When SrCd6ZnAg3 (Amm2) (at 2 GPa) is calculated with hybrid DFT (HSE06), the cell volume per atom is 21.9 A^3/atom.
When PtBr2 (#205) is calculated with DFT (LDA), the near-Fermi-level density of states (DOS, window half-width ≈ 0.4 eV) is 0.493 states/eV per atom.
When Cu3AgCd2Si2O4Te4 (#5) is calculated with DFT-PBEsol, the harmonic mean of the directional hole effective masses is 0.600 m0.
When V2MoSe4Te2 (#187) is calculated with TASK, the near-Fermi-level density of states (DOS, window half-width ≈ 0.2 eV) is 0.281 states/eV per atom, the degree of spin polarisation around E_F is 38.17 % and the maximum local spin moment is 1.483 μB.
We ran DFT (r2SCAN) on In3GaN2Sb2 (Pm) (remark: doubtful: it includes the strain energy of another functional's geometry) and found that its formation energy from the elements is -0.01 eV atom⁻¹.
When Zr2Pt2Se5Te3 (#156) (biaxial ε_∥ = +2.4%, (0001) plane) is calculated with r2SCAN+D3(BJ), the length of lattice vector a is 3.949 Å, the c-axis length is 22.72 Å, the density ρ is 7.306 g/cm³, the average nearest-neighbor distance ⟨d_NN⟩ is 2.681 Å, the shortest Pt–neighbor distance in the first coordination shell is 2.593 Å and the first-shell Pt bond distance (max.) is 2.658 Å.
We ran PET-OMAD-S (machine-learned potential) on TaRuCo2 (P4/mmm) (-1.2% uniaxial strain along [100]) (remark: without LO-TO splitting) and found that its highest-frequency Γ mode without LO–TO splitting is 251 cm^-1.
When BaSrSi4 (P6/mmm) (on the lattice of BaCaSi4) is calculated with OFR2, the near-Fermi-level density of states (DOS, window half-width ≈ 0.4 eV) is 0.495 states/eV per atom.
When CN6O (#62) is calculated with rev-vdW-DF2 (remark: doubtful: the pseudopotential, basis or grid may have caused an error), the cell volume per atom is 13.2 A^3/atom. Experimentally, CN6O (Pnma) has a volume of 13.58 Å³/atom (150 K, diffraction).
When Rb2MnF5 (#123) (using the Cs2MnF5 cell parameters) is calculated with DFT-PBEsol (remark: doubtful: the gap is so narrow that the bands may be inverted), the harmonic mean of the directional hole effective masses is 1.622 m0.
We ran rSCAN on AcAgTeO6 (#149) (remark: doubtful: a missing or small moment may come from starting with too little spin, or none) and found that its near-Fermi-level density of states (DOS, window half-width ≈ 0.2 eV) is 0.897 states/eV per atom.
We ran DFT-PBEsol on V4AuAlB2 (#187) and found that its near-Fermi-level density of states (DOS, window half-width ≈ 0.2 eV) is 0.468 states/eV per atom, its Voigt–Reuss–Hill shear modulus is 96.75 GPa, its aggregate Young's modulus Y (VRH) is 245.6 GPa, its C11 is 296.0 GPa, its C12 is 117.9 GPa and its C13 is 113.6 GPa.